With MS2, we obtain for CsCl (caesium chloride) (Pm-3m) (-1.5% (110) biaxial strain) a volume per atom of 34.7 Å3/atom. Experimentally, unstrained CsCl (Pm-3m) has a volume of 35.04 Å³/atom (diffraction).
Calculations on W3MoO12 (Pmm2) (+1.5% (001) biaxial strain) with PBE yield a longest W–X distance (X = first-shell neighbor) of 1.935 Å and a strain along the (001) plane normal of -1.428 %.
Calculations on SiGe3C4 (P-43m) (-1.5% (111) biaxial strain) with MACE-MPA-0 (machine-learned potential) yield an elastic strain energy of 6.938 meV atom⁻¹ and an average in-plane stress (σxx + σyy)/2 (tensile > 0) of -6.352 GPa.
With HSE06@PBE, we obtain for Cd3Zn3Se2Te4 (P3m1) (+1% [1-100] uniaxial strain) a calculated bandgap of 0.83 eV.
With r²SCAN, we obtain for a sheet of InTe an electron affinity χ of 3.68 eV.
With MEAM (force field), we obtain for Mg7Li (P-6m2) (-0.5% (0001) biaxial strain) an elastic strain energy of 0.240 meV atom⁻¹ and an average in-plane stress (σxx + σyy)/2 (tensile > 0) of -0.343 GPa.
With AM05, we obtain for RuPdSi4 (P4/mmm) a formation energy of -0.37 eV atom⁻¹.
Calculations on Pt2Si3C3Sn2 (R3m) with PET-OMat-S (machine-learned potential) (remark: doubtful: it includes the strain energy of another functional's geometry) yield a formation energy of 0.09 eV atom⁻¹.